Pb3Sn2HgTe6 [C2/m, monoclinic]
functional: DFT-HSE06
heat of formation: -0.3 eV/atom

carborundum [P3m1, trigonal], ε_[1-100] = +2%, uniaxial
functional: DFT-PBEsol
V/N: 10 Å³ per atom
experiment: unstrained SiC (R3m): volume = 10.36 Å³/atom (diffraction)

Yb2O2S [P-3m1], at 3 GPa
functional: DFT-HSE06
θD from elastic constants: 406.1 K

Ti5Pt3Ni2Ge5 [C2], at 15 GPa
functional: DFT-HSE06
longest Ni bond length in the first coordination shell: 2.410 Å
relative volume variation: -7.251 %